Rb3TlCl6 (P21/c): theory against experiment

Volume
- calculated, r²SCAN+rVV10: 30.63 Å³/atom
- measured: 31.35 Å³/atom (diffraction)